DFT results

With DFT-r2SCAN, we obtain for an ordered Zr0.5Hf0.5C(10-10) slab [R-3m] (3.8 Å thin film) an electron affinity of 3.10 eV. With optB88-vdW, we obtain for a Ca3BN3(110) slab [P4/mmm] (7.6 Å thin film) (remark: doubtful: it includes the strain energy of another functional's geometry) a surface energy of 0.88 J/m2. Calculations on a sheet of Ge2Sb4Se3Te5 [Cm] (1 layer) with r2SCAN+rVV10 (remark: doubtful: it includes the strain energy of another functional's geometry) yield an energy of formation of -0.09 eV/atom. With DFT-PBEsol, we obtain for a (110)-oriented film of Mg-In compound MgIn (t_film ≈ 9 Å, surface ∥ parent {100}_cubic) a lattice constant a of 4.370 Å, a lattice constant b of 4.531 Å, a mean distance to the nearest neighbour of 3.147 Å and a height between the outermost atoms of 7.000 Å. Calculations on TiWMoHfO8 [Pmmm] with MS2 yield a net moment of 0.26 μB/atom. Calculations on a Cu_i^{×} center in aluminum arsenide (AlAs) [I-4m2] (32-atom simulation cell, +1.5% equibiaxial strain parallel to (001)) with DFT (LDA) yield a calculated widest gap near the Fermi level of 1.104 eV and a calculated gap between filled and empty levels of 0.000 eV. As measured, undoped AlAs (F-43m) has a band gap of 2.16 eV (approximate). Calculations on yttrium vanadium oxide (YVO4) [I4_1/amd] with DFT (LDA) yield a volume of 12.7 Å³/atom. As measured, it has a volume of 13.28 Å³/atom (diffraction). With DFT-PBEsol, we obtain for cadmium gallium aluminum telluride (CdGaAlTe4) [C2] a volume of 31.5 Å³/atom. Calculations on a V_Te^{×} center in a sheet of GaGeTe (simulation box of 24 atoms) with DFT (LDA) (remark: doubtful) yield an electron affinity of 4.81 eV. Calculations on a Pt_Pd^{×} center (next to 9 Pd and 3 Pt) in Pt-Pd compound PtPd4 [R-3m] (simulation box of 35 atoms) with DFT-PBEsol (remark: doubtful) yield a density of states within about 0.4 eV of the Fermi level of 1.579 states/eV per atom. Calculations on Al3YP3N [Cm] with DFT-PBE yield a density of 2.892 g/cm³, a mean distance to the nearest neighbour of 2.187 Å, a lattice constant a of 13.45 Å, a lattice constant b of 3.948 Å, a lattice constant c of 6.721 Å and a β of the conventional cell of 117.0 °. Calculations on the (010) surface plane of Hg-Pb-Sn compound HgPb2Sn [Cm] (3.4 Å thin film) with DFT-PBEsol yield a surface energy of 0.46 J/m2. Calculations on a hcp Cd(10-11) slab (7.1 Å thin film) with PET-MAD-S 1.6 (machine-learned potential) (remark: doubtful: the cells may differ in a second way, such as a distortion that only some of them made, so their differences needn't come from the stated change) yield a surface energy of 0.52 J/m2. In experiments on Cd (phase not stated), the mean surface energy is 0.67 J/m² (573 K). With rev-vdW-DF2, we obtain for Sb substituting for Te (site 4 of 7) in W4SeTe7 [Cm] (14.3% Sb) (remark: doubtful) a calculated widest gap near the Fermi level of 0.200 eV. Calculations on the (100) surface plane of rubidium sulfide (Rb2S3) [Cmc2_1] (3.7 Å thin film) with PET-OMAD-S (machine-learned potential) yield a surface energy of 0.26 J/m2. Calculations on scandium aluminum nitride (ScAl2N3) [Immm] with DFT-r2SCAN yield a calculated widest gap near the Fermi level of 1.777 eV and a calculated gap between filled and empty levels of 1.777 eV. With DFT (LDA), we obtain for the (010) surface of MnCoSi [Pnma] (5.3 Å film) a net moment of 1.18 μB/atom. Calculations on a S_F center in H4PF [P6_3mc] (site fraction 1/6) with DFT-PBEsol yield a substitution energy of 4.83 eV. With DFT-PBEsol, we obtain for Al substituting for Si (site 1 of 2) in α-Si3N4 [P31c] (1 in 12) a lattice constant a of 7.835 Å, a lattice constant c of 5.641 Å, a mean distance from the doped site to its 4 nearest neighbours of 1.839 Å and a change in volume per atom of 1.547 %. Calculations on a B_N^{×} center in BN [Cmc2_1] (32-atom simulation cell, -3% equibiaxial strain parallel to (10-10)) with DFT-PBEsol yield a mean outward shift of the defect site's first shell of neighbours of 0.093 Å and a largest shift of a host atom of 0.158 Å. Calculations on a Pd_Na^{×} center in sodium palladium carbide (Na2PdC2) [P-3m1] (biaxial ε∥ = -2%, (0001) plane in the ordered lattice's basis, cell size 30 atoms) with DFT-r2SCAN (remark: doubtful) yield a net spin moment of the cell of 1 μB. With DFT-PBE, we obtain for an α-NaS(10-10) slab (11.0 Å thin film) an ionization energy of 3.58 eV. With DFT-PBE, we obtain for a Ge_Ga center in indium gallium oxide (InGaO3) [R32] (12.5% Ge substitution) a lattice constant a of 5.367 Å, a lattice constant c of 14.13 Å, a mean distance from the doped site to its 6 nearest neighbours of 1.985 Å and a change in volume per atom of 0.883 %. Calculations on the (101) surface plane of iridium cobalt silicide (IrCoSi4) [P4/mmm] (12.8 Å thin film) with DFT-PBEsol (remark: doubtful: it includes the strain energy of another functional's geometry) yield a surface energy of 1.30 J/m2.